Simulation summary

r2SCAN run on Ca₂In₉Sn [P4/mmm] finished: average volume per atom = 26.2 Å³ per atom
r2SCAN run on BaNbO₆Rh [C2] finished: average volume per atom = 15.2 Å³ per atom
r2SCAN+rVV10 run on C₆H₄BrNO₂ [P2₁/c] finished: average volume per atom = 10.9 Å³ per atom; vs observed: volume = 11.62 Å³/atom (120 K, diffraction)
r2SCAN run on La2Mg4RhPt [Amm2] finished: average volume per atom = 23.2 Å³ per atom
r2SCAN+rVV10 run on Br₆Cs₂GeSn [Fm3̄m] finished: average volume per atom = 35.7 Å³ per atom
r2SCAN run on F₆FrRbTe [P3] finished: average volume per atom = 19.2 Å³ per atom
r2SCAN run on VFe4Pd [F-43m] finished: average volume per atom = 12.9 Å³ per atom
r2SCAN run on F₁₀RbY₃ [P6₃mc] finished: average volume per atom = 13.9 Å³ per atom; vs observed: volume = 13.91 Å³/atom (293 K, diffraction)
r2SCAN run on Co₄IrNi₁₅ [P4/mmm] finished: average volume per atom = 10.8 Å³ per atom
r2SCAN+rVV10 run on C₁₅H₁₄FeO₄ [Cc] finished: average volume per atom = 8.9 Å³ per atom
r2SCAN run on AlMn₈Ti₃ [P3m1] finished: average volume per atom = 14.0 Å³ per atom
r2SCAN run on Al₄Sn₂Y₃ [C2/m] finished: average volume per atom = 23.2 Å³ per atom
r2SCAN run on AlGeLaZn₂ [P4/nmm] finished: average volume per atom = 19.6 Å³ per atom
r2SCAN run on MnNi₉Zr₂ [P4/mmm] finished: average volume per atom = 12.3 Å³ per atom
r2SCAN run on GaLa₈Sn₂ [C2/m] finished: average volume per atom = 32.7 Å³ per atom
r2SCAN run on Mg2Ni5B2As [P4/mbm] finished: average volume per atom = 11.0 Å³ per atom
r2SCAN run on GeIrLa [P2₁3] finished: average volume per atom = 23.0 Å³ per atom
r2SCAN run on As₂Cu₂Sr [P4/nmm] finished: average volume per atom = 18.6 Å³ per atom
r2SCAN+rVV10 run on TlAgMgCl6 [P-31c] finished: average volume per atom = 23.9 Å³ per atom
r2SCAN run on Ho₃Li₃S₈Zr [R3̄m] finished: average volume per atom = 21.1 Å³ per atom
r2SCAN run on MoRuV₃ [C2/m] finished: average volume per atom = 13.7 Å³ per atom
r2SCAN run on AuGa₄Pd₂ [C2/m] finished: average volume per atom = 17.3 Å³ per atom
r2SCAN run on CuMn₂ [P1̄] finished: average volume per atom = 13.3 Å³ per atom
r2SCAN+rVV10 run on BiK₂SbYb₂ [P4mm] finished: average volume per atom = 38.2 Å³ per atom
r2SCAN+rVV10 run on Ag₂BaS₂Se₂Si [C2] finished: average volume per atom = 24.2 Å³ per atom
r2SCAN+rVV10 run on S₃TeTl [C2/m] finished: average volume per atom = 25.6 Å³ per atom
r2SCAN run on C₃Nb₄S₃V₂ [C2/c] finished: average volume per atom = 13.1 Å³ per atom
r2SCAN run on NaO₃Pu [Pnma] finished: average volume per atom = 13.7 Å³ per atom
r2SCAN run on Li2UZrO6 [R3] finished: average volume per atom = 11.8 Å³ per atom
r2SCAN+rVV10 run on CsCeBeSe4 [P21/m] finished: average volume per atom = 27.9 Å³ per atom
r2SCAN run on Cu₂MgNd₂ [P4/mbm] finished: average volume per atom = 23.3 Å³ per atom; vs observed: volume = 23.26 Å³/atom (diffraction)
r2SCAN run on CrGa₅Y [P4/mmm] finished: average volume per atom = 18.4 Å³ per atom